Formula & Symmetry & Method & Volume [Å^3/atom] & measured \\
\hline
RhGaNiO$_{4}$ & P4$_{1}$22, tetragonal & r2SCAN+U & 10.4 & - \\
Ag3Au2Ga3 & Cmcm & r²SCAN & 17.3 & - \\
VRbOBr$_{4}$ & C2, monoclinic & r2SCAN+rVV10 & 27.5 & - \\
FeYbB$_{4}$ & Pbam, orthorhombic & r²SCAN & 9.2 & - \\
InNbTa$_{2}$ & P4/mmm, tetragonal & r²SCAN & 18.8 & - \\
VPbNaF$_{6}$ & P$\bar{3}$1c, trigonal & r2SCAN+U & 15.2 & - \\
Ga$_{2}$Co$_{3}$Mn & P$\bar{3}$m1, trigonal & r²SCAN & 11.6 & - \\
SrCa6Sn3N2 & Cmmm & r²SCAN & 24.8 & - \\
Cu$_{3}$Se$_{2}$O$_{6}$Cl$_{2}$ & C2/m, monoclinic & r2SCAN+U+rVV10 & 14.9 & volume 15.19 Å³/atom (292 K, diffraction) \\
PdCaSb & P$\bar{6}$m2, hexagonal & r²SCAN & 23.4 & - \\
Sc$_{39}$N$_{34}$ & P$\bar{3}$m1, trigonal & r²SCAN & 12.3 & - \\
Al$_{7}$Sr$_{2}$ & P$\bar{3}$m1, trigonal & r²SCAN & 21.9 & - \\
MgHo$_{2}$Ge$_{2}$ & P4/mbm, tetragonal & r²SCAN & 21.9 & - \\
C7H6FNO4 & C2/c & r2SCAN+rVV10 & 9.6 & volume 10.25 Å³/atom (293 K, diffraction) \\
CuRhCoGe & F$\bar{4}$3m, cubic & r²SCAN & 12.5 & - \\
InAuCu$_{2}$ & Pmmn, orthorhombic & r²SCAN & 15.3 & - \\
Fe$_{4}$MnTi$_{5}$ & P4/mmm, tetragonal & r²SCAN & 12.8 & - \\
CrAg$_{2}$BaS$_{4}$ & I222, orthorhombic & r²SCAN & 23.4 & - \\
C$_{17}$H$_{13}$FO$_{2}$ & P$\bar{1}$, triclinic & r2SCAN+rVV10 & 9.2 & - \\
SnLa$_{4}$Sb$_{2}$Te & I$\bar{4}$m2, tetragonal & r2SCAN+rVV10 & 34.7 & - \\
AlAu$_{2}$Mg$_{3}$ & Ibam, orthorhombic & r²SCAN & 19.1 & - \\
TlAg2CdCl8 & P2/m & r2SCAN+rVV10 & 24.9 & - \\
Al$_{2}$Pd$_{3}$Mg & P4/mmm, tetragonal & r²SCAN & 14.8 & - \\
Pt$_{2}$LaAs$_{2}$ & P4/nmm, tetragonal & r²SCAN & 19.8 & - \\
NiCo2O6 & C2/m & r2SCAN+U+rVV10 & 9.8 & - \\
Ta3C & Pmmn & r²SCAN & 15.1 & - \\
InLiK$_{2}$As$_{2}$ & Cmce, orthorhombic & r2SCAN+rVV10 & 26.3 & volume 26.55 Å³/atom (diffraction) \\
AgRb$_{4}$Br$_{3}$ & Cmmm, orthorhombic & r2SCAN+rVV10 & 41.3 & - \\
SnMgBa$_{2}$Se$_{5}$ & Cmc2$_{1}$, orthorhombic & r2SCAN+rVV10 & 29.2 & - \\
Al$_{4}$Y$_{3}$ & Cmcm, orthorhombic & r²SCAN & 23.5 & - \\
In$_{3}$YLa$_{12}$ & P4/mmm, tetragonal & r²SCAN & 33.9 & - \\
MnWO4 & I-4m2, tetragonal & r2SCAN+U & 13.4 & MnWO4 (P2/c): volume 11.53 Å³/atom (diffraction) \\